Computed values

r²SCAN run on hexagonal SrAuGa [P-6m2] finished: unsigned quadrupole coupling constant (QCC) of Ga = 38.4 MHz, Ga NQR frequency ν_NQR (highest line) = 19.2 MHz
r²SCAN run on orthorhombic NiCu₅Zn₆ [Cmmm] finished: dNN(Ni–Zn) = 2.48 Å, dNN(Cu–Zn) = 2.50 Å
r²SCAN run on Mg2MnIr5B2 [P4/mbm] finished: density of electronic states at εF = 0.28 per eV per atom
r²SCAN+rVV10 shifted to the HSE06 gap run on trigonal CaPaTaS₆ [P-31c] finished: refractive index in the long-wavelength limit = 2.75, optical dielectric constant = 7.55, real part of the complex refractive index at 589 nm = 3.26, optical anisotropy Δn in the long-wavelength limit = 0.193, birefringence (λ = 589 nm) = 0.241, optical absorption edge at 1 μm⁻¹ (direct transitions only) = 2.38 eV
r²SCAN+rVV10 run on monoclinic C₈H₇ClO₂S [P2₁/c] finished: average electron effective mass = 2.10 m_0
r²SCAN run on triclinic MgTaF₆ [P-1] finished: principal component of the electric field gradient at the magnesium site = -0.128 ×10²¹ V/m², magnesium electric field gradient (EFG) asymmetry parameter = 0.97, unsigned quadrupole coupling constant (QCC) of Mg = 0.617 MHz, Mg NQR frequency ν_NQR (highest line) = 0.164 MHz, principal component of the electric field gradient at the tantalum site = -13.9 ×10²¹ V/m², tantalum electric field gradient (EFG) asymmetry parameter = 0.22
r²SCAN shifted to the HSE06 gap run on LaRhO3 [Imma] finished: refractive index in the long-wavelength limit = 2.70, optical dielectric constant = 7.31, real part of the complex refractive index at 589 nm = 3.07, optical anisotropy Δn in the long-wavelength limit = 0.098, birefringence (λ = 589 nm) = 0.182, optical absorption edge at 1 μm⁻¹ (direct transitions only) = 2.38 eV
r²SCAN run on tetragonal YRh₂GaGe [I4mm] finished: imaginary dielectric function ε2 (interband only) at 3 eV = 8.6, imaginary dielectric function ε2 (interband only) at 5 eV = 8.2
r²SCAN run on tetragonal Ca₂CuAu₇ [P-4m2] finished: color coordinate L* = 77, a* (CIELAB colour) = 2, CIELAB b* = 7, C* (CIELAB color) = 8
r²SCAN run on LaAuZn2 [Amm2] finished: density of states at the Fermi level with spin-orbit coupling = 0.52 per eV per atom
r²SCAN run on hexagonal Mg₃NiAl₃Si₂ [P-62m] finished: per-atom electron population of the occupied Ni(3d) states = 9.0, occupied Ni 3d band center relative to the Fermi level = -2.20 eV, per-atom electron population of the occupied Al(3p) states = 2.6, occupied Al 3p band center relative to the Fermi level = -3.91 eV, per-atom electron population of the occupied Si(3p) states = 3.7, occupied Si 3p band center relative to the Fermi level = -2.99 eV
r²SCAN run on triclinic SrGeO₃ (strontium germanate) [P-1] finished: rate of change of the band gap with pressure = 33.1 meV/GPa, theoretical volumetric deformation potential of the energy gap = -2.37 eV, theoretical volume deformation potential of the minimum direct band gap = -2.37 eV, hydrostatic bulk modulus = 71.5 GPa [expt.: SrGeO3 (Pm-3m): bulk modulus 203 GPa (powder, synchrotron X-ray diffraction at 22-55 GPa)]
r²SCAN run on monoclinic La₈In₂Bi [C2/m] finished: volume = 33 Å3/atom
r²SCAN run on hexagonal YbCdSn [P-62m] finished: average Bader volume of Yb = 18.8 Å3, average Bader volume of Cd = 24.5 Å3, average Bader volume of Sn = 33.8 Å3
r²SCAN run on tetragonal Ca₂Pt₄Sn₃Bi [P-4m2] finished: density of electronic states at εF = 0.43 per eV per atom
r²SCAN+rVV10 run on trigonal InHfS₂ [P3m1] finished: density of states at the Fermi level with spin-orbit coupling = 0.41 per eV per atom